1. Mg5AgZn2 (Fmmm), aluminum incorporated on the zinc sublattice (Al_{Zn}), 1 in every 8 substituted: PET-OMAD-S (machine-learned potential) substitution energy 0.44 eV
2. Ca3PtZn8 (R-3m), copper incorporated on the zinc sublattice (Cu_{Zn}) (6-fold site), 1 in every 32 substituted: HSE06 substitution energy 0.08 eV
3. Sr3PdSn3Bi2 (10-10) surface (P-62m), film 21.2 angstroms in thickness: GGA-PBEsol workfunction 2.94 eV
4. MgZnO2 (100) surface (Pna21), film 5.7 angstroms in thickness: r²SCAN ionization potential (IP) 5.85 eV
5. melilite-type Be2Y2SiO7: SevenNet-0 (machine-learned potential) average volume per atom 10.8 Å^3/atom [experiment: volume = 10.50 Å³/atom (diffraction)]
6. BeAs2 (C2/c): LDA calculated maximum bandgap in the neighbourhood of the Fermi energy 0.287 eV, calculated energy separation between the highest filled and lowest empty states 0.287 eV
7. Au5BiS4 (100) surface (P-1), film 12.1 angstroms in thickness: r²SCAN+SOC (remark: doubtful: it includes the strain energy of another functional's geometry) surface energy γ 0.25 J m-2
8. K2NbSnO6 (Fm-3m), As substituting for Sn, 1 in 4: HSE06 density of states within about 0.4 eV of the Fermi energy 0.325 states/eV per atom
9. Cs2LuAgCl6 (Fm-3m), neutral Cl vacancy, 40-atom cell, from the pure elements: HSE06 (remark: doubtful: it includes the strain energy of another functional's geometry) ΔEf 3.75 eV
10. InGa3As3Sb (P3m1), Si substituting for Ga (next to 1 As and 3 Sb), 1 in 12: GGA-PBEsol calculated energy separation between the highest filled and lowest empty states 0.000 eV
11. Ge11Si (Pm), phosphorus incorporated on the silicon sublattice (P_{Si}), 1 in every 4 substituted: AK13 calculated maximum bandgap in the neighbourhood of the Fermi energy 0.639 eV, calculated energy separation between the highest filled and lowest empty states 0.000 eV
12. Mg3BN3 (P4/mmm), tin incorporated on the boron sublattice (Sn_{B}), 1 in every 4 substituted: optB86b-vdW+U (remark: doubtful) M_tot per cell 0.161 Bohr magnetons, max. atomic spin moment ms 0.049 Bohr magnetons
13. Ti4MoBi (010) surface (C2/m), film 3.4 angstroms in thickness: GGA-PBEsol workfunction 3.55 eV
14. Rb2AlGaSe3S (P1): r²SCAN effective mass of electrons 0.32 m0
15. BaScAuTe3 (010) surface (P21/m), film 13.0 angstroms in thickness: HSE06 calculated band gap Eg 1.67 eV
16. Ba2La2CoTe2O12 (R-3): GGA-PBEsol E_f -2.22 eV per atom